First-principles data

PET-MAD-S 1.6 (machine-learned potential) predicts that CoSc<sub>3</sub>C<sub>4</sub> (Immm) (under biaxial strain of +4.5% in the (001) plane) has a volume of 11.7 Å³ per atom. Experiment gives unstrained CoSc3C4 (Immm) a volume of 11.11 Å³/atom (293 K, diffraction).
DFT (LDA) predicts that SnCr<sub>3</sub>O<sub>8</sub> (C2/m) (under biaxial strain of +2.25% in the (001) plane) has a net magnetic moment of 0.50 μB per atom.
DFT-PBE gives ScZnAlO4 (R3m) a mean electron effective mass of 0.41 electron masses.
DFT (LDA) gives TiHfSe<sub>2</sub>Te<sub>2</sub> (P3m1) (remark: doubtful) a density of states within about 0.2 eV of the Fermi level of 0.294 states/eV per atom.
DFT (LDA) predicts that hexagonal diamond Si (P63/mmc) (+0.5% biaxial strain in the (10-10) plane) has a lowest optical phonon at the zone centre (negative if imaginary) of 101.4 cm⁻¹.
PBE+rVV10L gives RbNbF3 (Pm-3m) (remark: doubtful: a missing or small moment may come from starting with too little spin, or none) a volume of 16.3 Å³ per atom.
DFT-PBE gives Al<sub>3</sub>GaO<sub>6</sub> (R3) (under biaxial strain of +2.4% in the (0001) plane) (remark: doubtful) a hole mass (harmonic mean over directions) of 0.986 m_e.
DFT-PBEsol predicts that Sc2InN3 (Immm) (-2.4% biaxial strain in the (001) plane) has a volume of 11.3 Å³ per atom.
DFT-PBEsol gives a sheet of GST124 (remark: doubtful) an electron affinity of 4.26 eV.
PET-MAD-S 1.6 (machine-learned potential) gives Zr10AlGaSn6 (P-31m) a formation energy of -0.71 eV per atom.
PBE+D4 gives BiAu<sub>2</sub>SbS<sub>4</sub> (Cc) (remark: doubtful: it includes the strain energy of another functional's geometry) a formation energy of -0.12 eV per atom.
DFT-PBE predicts that tetragonal potassium niobate (under biaxial strain of -2.4% in the (001) plane) has a static dielectric constant of 55.0. Measurements on unstrained KNbO3 (Amm2) find a static permittivity of 700 (293 K, approximate value).